| compound | symmetry | system | measured | method | remark | result |
|---|---|---|---|---|---|---|
| Ru2AuGa | P4/mmm | - | - | LAK | - | E_form 0.11 eV/atom |
| AlPO4 | P2_1 | +1.5% (010) biaxial strain | unstrained AlPO4 (P3121): volume = 12.89 Å³/atom (diffraction) | DFT (LDA) | - | volume per atom 13.8 A^3/atom |
| GaSbSe2Te | - | sheet | - | HSE06@PBE | - | calculated band-gap energy 0.44 eV |
| Al2InGaO6 | P-6m2 | - | - | DFT-PBEsol | doubtful | hole effective mass (harmonic mean over directions) 1.624 m₀ |
| NaFeO2 | R-3m | magnetic ordering: ferromagnetic | - | DFT (LDA) | - | net magnetic moment μ 0.25 μB per atom |
| Li2IrO3 | C2/m | - | Li2IrO3 (Fddd): ordered moment = 0.47 μB (for Ir, for a moment that rotates on an ellipse, at 5.6 K, by neutron diffraction, on a powder) | DFT-r2SCAN | - | maximum local spin moment 0.576 μ_B |
| Ba2SnTiO6 | Pmm2 | - | - | MACE-MPA-0 (machine-learned potential) | - | E_form -2.77 eV/atom |
| In4SbP3 | P-43m | - | - | PBE+D3(BJ) | without LO-TO splitting | top zone-centre optical mode 297 cm⁻¹ |
| Li2TaNbO6 | C2/c | - | - | DFT-PBE | - | E_form -2.63 eV/atom |
| HgGa2S4 | Aem2 | - | - | DFT-PBEsol | - | average electron effective mass 0.17 m₀ |
| Ba2ZnB6O12 | R-3 | - | - | DFT-PBE | - | calculated band-gap energy 4.74 eV |
| Al3PAs2 | Imm2 | - | - | DFT-PBEsol | - | volume per atom 22.0 A^3/atom |
| CoPt2NiGe4 | Pm | uniaxial strain ε = -1.6% along [100] | - | DFT-r2SCAN | - | maximum first-shell Pt–neighbour separation r_max 3.048 Å; mean transverse normal strain 0.699 % |
| TiTaCSi | R3m | - | - | PET-OMat-S (machine-learned potential) | - | bulk modulus K 173 GPa |
| SC16 GaAs | - | under biaxial strain of +3% in the (111) plane, other dimensions fixed | unstrained GaAs (sphalerite, F-43m): band gap = 1.42 eV (298 K) | DFT (LDA) | - | calculated band-gap energy 0.00 eV |
| Cd2AsBr | P3m1 | +0.5% (0001) biaxial strain | - | MACE-MPA-0+D3(BJ) (machine-learned potential) | without LO-TO splitting | top zone-centre optical mode 209 cm⁻¹ |